At the DFT (PBE) level, NiFe in Pm$\bar{3}$m, #221 shows a net magnetization of 1.76 μB/atom. When NiFe (alloy, Fm-3m) is measured, the saturation moment per atom is 1.64 μB (magnetic induction). According to PW91, PdZnP$_{4}$ in Pc, #7 has a theoretical direct gap E$_{g}$,dir of 0.779 eV. According to DFT-LDA, InBP2 in P3m1 (remark: doubtful: it includes the strain energy of another functional's geometry) has a heat of formation of 0.22 eV/atom. According to DFT (PBEsol), Pt$_{2}$Si (diplatinum silicide) in P6$_{3}$/mmc, #194 (under 4 GPa) has a volume change of -1.954 %. At the r2SCAN meta-GGA level, MnCo$_{2}$Au in Pmm2, #25 (remark: doubtful: it includes the strain energy of another functional's geometry) shows a heat of formation of -0.07 eV/atom. According to DFT-LDA, MoMn in Cmmm, #65 (uniaxially strained by +0.5% along [100]) has a mean density of states in a window of roughly ±0.2 eV centred on E$_{F}$ of 1.075 states/eV per atom, a mean Fermi velocity ⟨v$_{F}$⟩ of 4.069 10⁵ m/s, a spin polarisation in the vicinity of the Fermi level of 39.85 % and a largest atomic spin magnetic moment of 1.379 μB. At the DFT-LDA level, CoPt$_{3}$Al$_{6}$ in P3m1, #156 (remark: doubtful: it includes the strain energy of another functional's geometry) shows a heat of formation of -0.87 eV/atom. At the HSE06@PBE level, GeSi$_{5}$N$_{8}$ in I$\bar{4}$, #82 shows a theoretical band gap of 5.15 eV. According to DFT (PBE), cubic strontium titanium oxide in Pm$\bar{3}$m, #221 has a bulk modulus B of 180 GPa. As measured, SrTiO3 (Pm-3m) has a bulk modulus of 174 GPa (cubic perovskite, adiabatic). At the vdW-DF-cx level, PtCo$_{3}$GeSi$_{3}$ in Pm, #6 shows an electronic density of states at the Fermi level N(E$_{F}$) of 0.326 states/eV per atom. According to r2SCAN meta-GGA, SnGe$_{3}$ in P$\bar{4}$m2, #115 (under biaxial strain of +1% in the (110) plane) has a mean density of states in a window of roughly ±0.2 eV centred on E$_{F}$ of 0.030 states/eV per atom, an E(ε) − E(0) of 1.732 meV atom⁻¹ and an average in-plane stress (tensile positive) of 1.087 GPa. According to HSE06 hybrid DFT, ScCu2InO4 in P-3m1 (+1.5% biaxial strain in the (0001) plane) has a theoretical band gap of 2.05 eV. According to DFT (PBEsol), Cu$_{2}$In$_{3}$ in C2/m, #12 (under 5 GPa) has a mean density of states in a window of roughly ±0.2 eV centred on E$_{F}$ of 0.333 states/eV per atom. According to HSE06@PBE, h-boron nitride in P6$_{3}$/mmc, #194 (+3% equibiaxial strain in (0001), other strain components zero) has a theoretical band gap of 4.54 eV. Measurements on unstrained BN (hexagonal, P63/mmc) find a band gap of 5.97 eV (bulk). According to DFT-LDA, LiNbO3-type manganese metastannate has a net magnetization of 0.00 μB/atom. According to MACE-MPA-0 (machine-learned potential), Hf$_{2}$Ti$_{3}$N$_{5}$ in R$\bar{3}$m, #166 (-1.5% [0001] uniaxial strain, lateral dimensions fixed) has an E(ε) − E(0) of 3.276 meV atom⁻¹ and a uniaxial stress (tension positive) of -6.790 GPa. At the DFT (PBEsol) level, Cd$_{2}$SSe in R3m, #160 (under biaxial strain of +1% in the (0001) plane) shows an average volume per atom of 26.5 A^3/atom. According to DFT (PBE), NbWAl$_{10}$ in P312, #149 (under biaxial strain of +2% in the (0001) plane) has an average volume per atom of 16.4 A^3/atom. At the GW (G0W0 from PBE) level, InBN$_{2}$ in P3m1, #156 shows a theoretical direct gap E$_{g}$,dir of 1.397 eV. According to DFT (PBE), LiLaBi$_{2}$O$_{7}$ in I$\bar{4}$m2, #119 (shear strain of +1.8% between the [100] and [001] directions) (remark: doubtful) has a mean density of states in a window of roughly ±0.4 eV centred on E$_{F}$ of 0.164 states/eV per atom. At the DFT (PBE) level, Na3VP2Cl2 in Fmm2 shows a unit-cell edge length a of 8.666 Å, a unit-cell parameter b of 8.894 Å, a length of lattice vector c of 11.96 Å, a mass density of 1.822 g/cc and a mean nearest-neighbor separation of 2.434 Å. According to DFT-LDA, Mo$_{4}$S$_{3}$Te$_{5}$ in Pm, #6 has a directionally averaged hole effective mass (harmonic mean) of 2.230 m0. At the PET-OMAD-S (machine-learned potential) level, TaNbAsP in Pmm2, #25 shows an average volume per atom of 16.3 A^3/atom. At the DFT (PBEsol) level, NiRu in P4/mmm, #123 shows a heat of formation of 0.16 eV/atom. According to rev-vdW-DF2, TaRuSi in Ima2, #46 has a mean density of states in a window of roughly ±0.4 eV centred on E$_{F}$ of 0.687 states/eV per atom. At the HSE06@PBE level, TlCl (thallous chloride) in Fm$\bar{3}$m, #225 (shear strain of +1.5% between the [110] and [001] directions) shows a theoretical direct gap E$_{g}$,dir of 3.234 eV. As measured, unstrained TlCl (Pm-3m) has a smallest direct gap of 3.42 eV. According to DFT-LDA, Li2TaNbO6 in R3 (+0.8% biaxial strain in the (0001) plane) (remark: doubtful) has an average electron effective mass of 1.23 m0. According to DFT (PBE), W$_{4}$BS in I$\bar{4}$m2, #119 has a unit-cell edge length a of 4.587 Å, a length of lattice vector c of 8.185 Å, a mass density of 15.01 g/cc and a mean nearest-neighbor separation of 2.242 Å. According to CHGNet 0.3.0 (machine-learned potential), MgTi2O4 in Fd-3m has an average volume per atom of 11.1 A^3/atom. According to DFT (PBEsol), Ir$_{7}$Ni in C2/m, #12 (under biaxial strain of +2.4% in the (100) plane) has a distance from iridium to the furthest atom in its first coordination sphere of 2.761 Å and a strain component in the direction normal to (100) of -1.329 %. According to DFT (PBEsol), Al$_{5}$P$_{2}$As$_{3}$ in R3m, #160 has a minimum optical phonon frequency ω$_{min}$ at the Γ point (imaginary modes negative) of 53.41 cm⁻¹. At the DFT (PBE) level, Hf10CoSb5 in I422 shows a heat of formation of -0.46 eV/atom.